First-principles data

* TaRu4Au [F-43m, No. 216]: DFT (PBEsol) heat of formation 0.23 eV per atom
* CuMoF6 [P-3, No. 147]: WC (remark: doubtful: it includes the strain energy of another functional's geometry) heat of formation -1.97 eV per atom
* SrMgSn2Se4 [Cmmm]: DFT-LDA heat of formation -1.04 eV per atom
* W2S2TeSe [Imm2, No. 44]: r²SCAN-L (remark: doubtful: it includes the strain energy of another functional's geometry) heat of formation -0.51 eV per atom
* C5H4N2O3Te2 [P-1, No. 2]: r²SCAN+D3(BJ)-ATM heat of formation -0.28 eV per atom
* GaB4AsSb4 [Cm, No. 8]: MACE-MPA-0 (machine-learned potential) heat of formation 0.30 eV per atom
* Au2GaSb2 [Cmc2_1, No. 36]: SevenNet-l3i5 (machine-learned potential) heat of formation -0.08 eV per atom
* L12 titanium trialuminide [Pm-3m, No. 221]: DFT (PBEsol) heat of formation -0.38 eV per atom [experimental value: TiAl3 (I4/mmm): formation enthalpy = -34 kcal/mol]
* Cu2NiSn [P4/mmm]: HSE06 hybrid DFT heat of formation -0.08 eV per atom [experimental value: Cu2NiSn (alloy, Fm-3m): formation enthalpy = -56.39 kJ/mol (298 K, tin solution drop calorimetry)]
* Ba2ZrSnO6 [P4/mmm, No. 123]: HSE06 hybrid DFT (remark: doubtful: it includes the strain energy of another functional's geometry) heat of formation -2.85 eV per atom
* TiW2Ge2 [P4/mbm, No. 127]: r2SCAN meta-GGA heat of formation 0.05 eV per atom
* MoGa [R-3m, No. 166]: r2SCAN meta-GGA heat of formation 0.08 eV per atom
* RbLi2LaCl6 [R-3]: r2SCAN meta-GGA heat of formation -2.35 eV per atom
* MnPb4S2Te3 [I4mm, No. 107]: PET-OMat-S (machine-learned potential) heat of formation -0.34 eV per atom
* TaPd2Au [I4/mmm, No. 139]: r2SCAN meta-GGA heat of formation -0.34 eV per atom
* VWMnGe [F-43m, No. 216]: DFT (PBEsol) (remark: not the ground state; doubtful) heat of formation 0.03 eV per atom
* Mg4Zr4CuPd7 [Cm, No. 8]: SevenNet-0 (machine-learned potential) heat of formation -0.59 eV per atom
* Cd2LaPt [Cmcm, No. 63]: HSE06 hybrid DFT (remark: doubtful: it includes the strain energy of another functional's geometry) heat of formation -0.79 eV per atom
* NbWMo2 [Fm-3m, No. 225]: r2SCAN meta-GGA heat of formation -0.11 eV per atom
* NaPbMnH6 [F-43m]: BEEF-vdW heat of formation 0.14 eV per atom
* Ni3Fe3Cu2 [Cmmm]: HSE06 hybrid DFT heat of formation -0.04 eV per atom
* TiW3C2N2 [P3m1, No. 156]: OFR2 (remark: doubtful: it includes the strain energy of another functional's geometry) heat of formation -0.49 eV per atom
* CoRuNiSi6 [P3m1]: HSE06 hybrid DFT (remark: doubtful: it includes the strain energy of another functional's geometry) heat of formation -0.37 eV per atom
* BeAg2PbS4 [I-42m]: DFT (PBEsol) heat of formation -0.31 eV per atom